With PBE0, we obtain for tetragonal TiPbO₃ (P4mm, tetragonal) a calculated smallest valence-to-conduction band gap at the same k-point of 4.591 eV. With r2SCAN, we obtain for AlNaH₄ (I4₁/a, tetragonal) ((001)-plane biaxial strain: -4.5%) a calculated smallest valence-to-conduction band gap at the same k-point of 5.284 eV. Calculations on GeSiO4 (Cmmm) with rSCAN yield a calculated smallest valence-to-conduction band gap at the same k-point of 3.880 eV. With GFN1-xTB (tight binding), we obtain for WSeS (P6̄m2, hexagonal) a calculated smallest valence-to-conduction band gap at the same k-point of 1.791 eV. In experiments on WSeS (alloy, P63/mmc), the optical gap is 1.77 eV (1 layer, micro-photoluminescence peak).